Computed values

* Cu$_{2}$CaTe$_{2}$ (P$\bar{3}$m1): r2SCAN meta-GGA theoretical direct gap E$_{g}$,dir 1.505 eV
* LuYH$_{2}$O$_{2}$S$_{2}$ (Pm), +2.4% biaxial strain in the (001) plane, other dimensions held: HSE06 hybrid DFT theoretical direct gap E$_{g}$,dir 4.316 eV, harmonic average of the effective mass of holes over crystal directions 0.996 m_0, median optical excitation energy 7.995 eV
* Ga$_{5}$H$_{9}$ (I4mm), at 2 GPa: HSEsol theoretical direct gap E$_{g}$,dir 2.937 eV, median optical excitation energy 5.753 eV
* IrSeBr (Pmmn), on the lattice of IrSBr: r2SCAN+rVV10 (remark: doubtful: the gap is so narrow that the bands may be crossed or inverted) theoretical direct gap E$_{g}$,dir 0.076 eV
* Pt$_{2}$SnS$_{3}$Se$_{3}$ (P3m1), -1.6% biaxial strain in the (0001) plane: r2SCAN+D3(BJ)-ATM theoretical direct gap E$_{g}$,dir 1.164 eV
* YNaCl$_{2}$Br$_{2}$ (R3m): DFT (PBEsol) theoretical direct gap E$_{g}$,dir 3.777 eV
* Cd5Zn2S6Se (R3m), -3% uniaxial strain along [0001]: DFT (PBEsol) theoretical direct gap E$_{g}$,dir 1.080 eV
* In$_{5}$LiS$_{4}$Se$_{4}$ (P$\bar{4}$2m), -2% uniaxial strain along [110]: r2SCAN meta-GGA theoretical direct gap E$_{g}$,dir 1.550 eV
* 2H-MoTe2 (P63/mmc): LDA (VWN) theoretical direct gap E$_{g}$,dir 0.996 eV; vs experiment: smallest direct gap 1.06 eV (roughly, as the A exciton's energy, at an unstated temperature, by spectroscopic ellipsometry, on exfoliated multilayer flakes)
* beta-silver gallate, -0.5% biaxial strain in the (100) plane: HSE06 hybrid DFT theoretical direct gap E$_{g}$,dir 1.916 eV, median optical excitation energy 8.940 eV; vs experiment: unstrained AgGaO2 (β, cristobalite structure, Pna21): band gap 2.18 eV
* NaO3I (R3m): r2SCAN meta-GGA (remark: doubtful) theoretical direct gap E$_{g}$,dir 2.627 eV
* NbAu$_{3}$Se$_{3}$Te (R3m): HSE06 hybrid DFT theoretical direct gap E$_{g}$,dir 2.082 eV, median optical excitation energy 4.654 eV